r²SCAN gives orthorhombic iron disilicide (at a pressure of 2 GPa) a V/N of 12.1 Å^3/atom. In the lab, FeSi2 (Cmce) at ambient pressure shows a volume of 12.54 Å³/atom (diffraction).